[r²SCAN] rhombohedral InSnSb (#160), thallium at the indium position (Tl_In) (site 1 of 2), substitution level 1/8: lattice parameter a = 4.304 Å, cell length c = 33.91 Å, avg. dopant–NN distance (6 neighbors) = 3.271 Å, change in average atomic volume = 1.305 %
[MS-PBEl] Sr3Ru4Sn4 (I-43m) (remark: doubtful: it includes the strain energy of another functional's geometry): formation energy from the elements = -0.3 eV per atom
[HSE06] tetragonal Rb₂PdAgF₆ (#139), neutral fluorine vacancy defect (v_F) (site 1 of 2), 30-atom cell, μi = μi(pure element) (remark: doubtful: it includes the strain energy of another functional's geometry): E_form = 1.7 eV
[BLYP] monoclinic YSi (#11): electronic DOS in a window of about ±0.4 eV centered on the Fermi energy = 0.570 states/eV per atom
[r2SCAN+D3(BJ)] monoclinic Ga₄TeSe₂S (#6): mean atomic volume = 25 A^3/atom
[r²SCAN] WPdNi6 (P4/mmm), neutral Ni vacancy (next to 8 Ni and 4 Pd), 32-atom cell: avg. 1NN radial relaxation around the defect (+ outward, − inward) = -0.011 Å, maximum host-atom displacement = 0.087 Å
[BEEF-vdW] Sr2Zn3InAl4 (P-4m2), neutral Zn vacancy (4-fold site), 30-atom cell: electronic DOS in a window of about ±0.4 eV centered on the Fermi energy = 0.365 states/eV per atom
[HSE06] orthorhombic In₂Ga₃N₅ (#44), neutral gallium vacancy defect (v_Ga) (site 2 of 2), 30 atoms per supercell: calculated largest Eg near the Fermi energy = 1.153 eV, calculated energy separation between the highest filled and lowest empty states = 1.153 eV, total magnetic moment per cell = 3 μ_B, highest spin moment of any atom = 0.687 μ_B [experiment: In2Ga3N5 (alloy, P63mc): band gap = 2.05 eV (film, optical transmission)]
[LDA] tetragonal AlGe₂Sb (#122): electron effective mass m* = 0.13 mₑ
[SCAN+rVV10] Ca2Ni3AlSi4 (P-4m2), Tl substituting for Al, 1 in 4: electronic DOS in a window of about ±0.4 eV centered on the Fermi energy = 0.384 states/eV per atom
[HSE12s] monoclinic Ga₃Al₂As₄Sb (#8), (010) facet, 4.1 Å slab: calculated electronic band gap = 2.2 eV
[PBEsol] ilmenite-type ZnSnO3 (R-3), Te substituting for Sn, 1 in 8: calculated largest Eg near the Fermi energy = 0.994 eV, calculated energy separation between the highest filled and lowest empty states = 0.994 eV [experiment: undoped ZnSnO3 (R-3): band gap = 3.7 eV (powder, optical absorption)]
[HSE06+D3] NbCl3Br (C2/m): K0 = 13 GPa
[r²SCAN] orthorhombic MgCd₂HgTe₄ (#38), neutral tellurium vacancy defect (v_Te) (next to 2 Cd and 2 Hg), 32 atoms per supercell: avg. 1NN radial relaxation around the defect (+ outward, − inward) = -0.228 Å, maximum host-atom displacement = 2.229 Å
[SOGGA] rhombohedral Sc₂Ir₃Sn₂ (#160), neutral iridium vacancy defect (v_Ir) (site 3 of 3), 28-atom cell, μi = μi(pure element) (remark: doubtful: it includes the strain energy of another functional's geometry): E_form = 1.1 eV
[r²SCAN] monoclinic K₂CdSbH (#11): electron effective mass m* = 0.28 mₑ
[r²SCAN] hexagonal FeCo₃Ni₃ (#176), neutral iron antisite on the nickel site (Fe_Ni), 28-atom cell, μi = μi(pure element): E_form = 0.4 eV
[PET-MAD-S 1.6 (machine-learned potential)] Pd5Ag2CuAuSn3 (Cm): arithmetic mean of the Voigt and Reuss shear moduli = 23.50 GPa, E_VRH = 65.70 GPa, ω_max(Γ) of the simulation cell = 179.1 cm⁻¹, mixing enthalpy with respect to Imm2 Pd₅Ag₂Cu₂Sn₃ and Imm2 Pd₅Ag₂Au₂Sn₃ = 0.992 meV per atom, ν (Hill average) = 0.398, longitudinal sound velocity vl (polycrystalline) = 3.514 km/s
[MS1] tetragonal SrNb₅O₈ (#83), zirconium at the niobium position (Zr_Nb) (4-fold site), substitution level 1/10 (remark: doubtful: it includes the strain energy of another functional's geometry): substitution energy = 0.1 eV
[HSE06] monoclinic HfGe₃O₈ (#10): calculated largest Eg near the Fermi energy = 3.483 eV, calculated energy separation between the highest filled and lowest empty states = 3.483 eV
[r²SCAN] tetragonal LaRh₂Cu₄ (#139), zirconium at the lanthanum position (Zr_La), substitution level 1/4: substitution energy = 0.5 eV
[MS1] orthorhombic Cd₄HgSeTe₄ (#44): electron effective mass m* = 0.04 mₑ
[HSE06] monoclinic MgSbSe₂Br (#12), (110) facet, 11.3 Å slab: calculated electronic band gap = 2.3 eV
[PBEsol] Fe2Rh6B (Fm-3m), (111) surface, 13.4 Å film: calculated electronic band gap = 0.0 eV